Calculated properties

anti-K2NiF4-type Ca4P2O | HSE06 hybrid DFT | theoretical band gap: 2.1 eV
Ba3Ti2SnO9 (Amm2) | DFT (PBE) | theoretical band gap: 2.3 eV
Bi2STe2, two-dimensional (2D) nanosheet | PBE+D3(BJ) (remark: doubtful) | E_vac − E_VBM: 6.1 eV
alpha-cristobalite-like carbon dioxide, (001) plane strained biaxially by -2.4% | DFT (PBEsol) | lattice constant a: 3.932 Å | length of lattice vector c: 5.677 Å | D_calc: 3.330 g cm⁻³ | mean nearest-neighbor separation: 1.377 Å | minimum first-shell distance around O: 1.377 Å | maximum first-shell bond length around oxygen: 1.402 Å; vs experimental value: unstrained CO2 (solid, Pa-3): density 1.53 g/cm³ (solid)
RbAgGeF6 (P3m1, No. 156) | PET-OMAD-S+D3(BJ) (machine-learned potential) | volume: 14 Å3/atom
Si3GeSn2 (Imm2, No. 44), -1.5% axial strain in the [010] direction | r2SCAN+rVV10 | DOS within ~0.2 eV of EF: 0.031 states/eV per atom
GeSi2C2Sn (Imm2, No. 44), at 6 GPa | PBEsol+D3 | DOS within ~0.2 eV of EF: 0.234 states/eV per atom
ordered ZnSe0.5Te0.5 (P3m1, No. 156) | PBEsol+U | CBM effective mass: 0.12 m₀
Sr4RuIrO8 (C2/m, No. 12), (010) plane strained biaxially by -3% | DFT (PBEsol) | maximum first-shell bond length around ruthenium: 2.015 Å | (010) out-of-plane strain: 2.584 %
2H-copper(I) gallium oxide | AM05 | theoretical band gap: 0.9 eV; vs experimental value: CuGaO2 (phase not stated): optical gap 3.6 eV (direct absorption edge, at F and L points)
cuprite-type disilver oxide | DFT-LDA | volume: 17 Å3/atom; vs experimental value: volume 17.98 Å³/atom (diffraction)
ordered Sn0.5Ge0.5Se (Pmn21, No. 31), under biaxial strain of +3.6% in the (010) plane, other dimensions fixed | HSE06@PBE | theoretical smallest direct gap: 1.377 eV
MgY2Te4 (P-6m2, No. 187), (0001) plane strained biaxially by +2% | GW (G₀W₀@PBEsol) | theoretical band gap: 2.1 eV
PbGe3 (P3m1, No. 156) | PET-OMat-S (machine-learned potential) | Voigt–Reuss–Hill shear modulus: 23.16 GPa | Young's modulus (Voigt–Reuss–Hill average): 59.12 GPa | elastic tensor component C11: 74.33 GPa | elastic tensor component C12: 29.74 GPa | elastic tensor component C13: 24.89 GPa | elastic tensor component C33: 88.95 GPa
SiO2 (Fd-3m), at 1.5 GPa | DFT (PBE) | theoretical smallest direct gap: 5.416 eV; vs experimental value: SiO2 (P42/mnm) at ambient pressure: optical gap 8.75 eV (single crystal, 290 K, optical absorption threshold)
NiZnO2 (Cm) | DFT (PBEsol) | volume: 11 Å3/atom